First-principles data

Within r²SCAN, potassium metavanadate [Pbcm] is found to have an atomic volume of 16 Å³/atom. In the lab, it shows a volume of 15.87 Å³/atom (diffraction).
CsLaAu4 [P4/nbm] was studied in r²SCAN, where its atomic volume equals 28 Å³/atom.
Ag3F8 [P21/c] was studied in r²SCAN, where its atomic volume equals 14 Å³/atom. As measured, Ag3F8 (P21/c) has a volume of 13.71 Å³/atom (diffraction).
ZnGa2GeN4 [Cmc21] was studied in r²SCAN, where its atomic volume equals 11 Å³/atom.
Within r²SCAN, Ba3GaTiN4 [C2/c] is found to have an atomic volume of 20 Å³/atom.
Within r²SCAN, Al2B [P-6m2] is found to have an atomic volume of 16 Å³/atom.
TaW4C5 [R3m] was studied in r²SCAN, where its atomic volume equals 11 Å³/atom.
Within r2SCAN+rVV10, Sc4As2S3 [P21/m] is found to have an atomic volume of 21 Å³/atom.
Within r2SCAN+U, In2MoO5 [P1] is found to have an atomic volume of 12 Å³/atom.
beryllium phosphide [P63mc] was studied in r²SCAN, where its atomic volume equals 13 Å³/atom.
Within r2SCAN+rVV10, Bi2ZrSnS6 [R-3m] is found to have an atomic volume of 24 Å³/atom.
Within r²SCAN, Sr2Nb5O9 [P4/mmm] is found to have an atomic volume of 13 Å³/atom. Experiment gives it a volume of 12.91 Å³/atom (293 K, diffraction).